DFT results

crystal & space group & case & measured & theory & atomic volume [Å³ per atom] \\
\hline
PbSiSn & P-3m1 & - & - & HSE06 & 31.5 \\
Ta2NiIrPt2Zn2 & C222 & -0.8% biaxial strain in the (001) plane & - & PBEsol & 14.3 \\
Cs$_4$SSe & R-3m & - & - & PET-OMAD-S (machine-learned potential) & 44.9 \\
C$_4$PtSi$_4$Sn & P3m1 & - & - & HSE06 & 12.6 \\
W3TaN4 & Pm & - & - & r2SCAN+SOC & 12.0 \\
Ga$_3$In$_2$SiY$_6$ & I4mm & - & - & r2SCAN+SOC & 23.7 \\
Ir$_3$Ni$_2$PdSc$_6$ & Cmmm & - & - & r2SCAN & 16.5 \\
hexagonal Ga$_2$S$_3$ & P6$_1$ & (0001)-plane biaxial strain: -2% & unstrained Ga2S3 (Cc): volume = 21.34 Å³/atom (294 K, diffraction) & r2SCAN & 21.2 \\
LaFeSi3 & Fmm2 & - & - & BEEF-vdW & 17.0 \\
CuGa$_2$LiS$_2$Se$_2$ & C2 & - & - & rev-vdW-DF2 & 21.2 \\
CuRh$_2$Zr & P4/mmm & - & - & vdW-DF-cx & 14.6 \\
Ga4CO4 & Cmc21 & - & - & PBEsol & 13.6 \\
CaWF6 & P312 & - & - & r2SCAN & 15.1 \\
CaGePt$_2$Ti & I-4m2 & - & - & optPBE-vdW & 19.5 \\
Bi$_2$Ni & C2/m & +2.4% [001] uniaxial strain & - & PBEsol & 23.2 \\
RuTeZr & F-43m & +1.6% [111] uniaxial strain & - & PBEsol & 20.5 \\
BaLi$_3$ & Pmmm & - & - & r2SCAN & 32.1 \\
AlB2-type VB2 & P6/mmm & - & volume = 7.82 Å³/atom (diffraction) & LDA & 7.5 \\
AsZr$_2$ & P4/nmm & - & - & mBEEF & 19.5 \\
BiCuO$_8$W$_2$ & P1 & - & volume = 13.12 Å³/atom (diffraction) & PET-MAD-S 1.6+D3(BJ) (machine-learned potential) & 13.1 \\
InAlO2Cl2 & #25 & - & - & r2SCAN+D3(BJ) & 17.0 \\
MgSe$_2$Sn & R-3m & - & - & PET-OMAD-S (machine-learned potential) & 23.5 \\
YLuNi2Sb2 & P-4m2 & 1 + 1 superlattice & - & LDA & 19.4 \\
Li$_2$PRbS$_2$Se$_2$ & Fmm2 & - & - & r2SCAN & 24.2 \\
Cu$_2$RuSc$_3$ & P4/mmm & - & - & vdW-DF2 & 18.1 \\
AgCuIn$_2$Te$_4$ & I-4 & at p = 4 GPa & - & PBEsol & 29.1 \\
AsPb$_4$Sb$_3$Sr$_2$ & Cm & - & - & AM05 & 33.6 \\
vacancy-ordered double perovskite Br$_6$Cs$_2$Ti & - & - & - & MS-PBEl & 40.4 \\
GaMn$_5$ & Cmmm & - & - & PBEsol & 11.1 \\
Sc2RuIn & P4/mmm & at 1.5 GPa & Sc2RuIn (P4/mmm) at ambient pressure: volume = 19.23 Å³/atom (293 K, diffraction) & PBEsol & 18.6 \\
Ca$_2$LaY & P4mm & - & - & PBEsol & 36.3 \\
AuLaSe$_2$ & Pnnm & (010)-plane biaxial strain: -1.5% & - & PET-OMat-S+D3(BJ) (machine-learned potential) & 27.2 \\